First-principles data

YCl (yttrium monochloride) [R3̄m] by r2SCAN+rVV10 -> energy of formation -1.82 eV per atom
vacancy-ordered double perovskite cesium palladium(IV) bromide [Fm3̄m] by rev-vdW-DF2 -> calculated least direct gap 0.52 eV
Au₂HgAs₂ [Cmcm] by r2SCAN+rVV10 -> energy of formation 0.00 eV per atom
CsBiO₂ [P3̄m1] by r²SCAN -> net moment 0.00 μB per atom
Bi₂SnSe₄ [R3m] by HSE06 -> calculated least direct gap 0.22 eV
Na3HoCl6 [R-3], no spin by r²SCAN -> volume 26.6 Å³ per atom [lab value: Na3HoCl6 (P21/c): volume 25.39 Å³/atom (293 K, diffraction)]
Bi₂UO₆ (bismuth uranate) [P3̄m1] by r²SCAN -> electronic permittivity 7.04
Na₅As₂H [Cmc2₁] by r²SCAN -> volume 23.4 Å³ per atom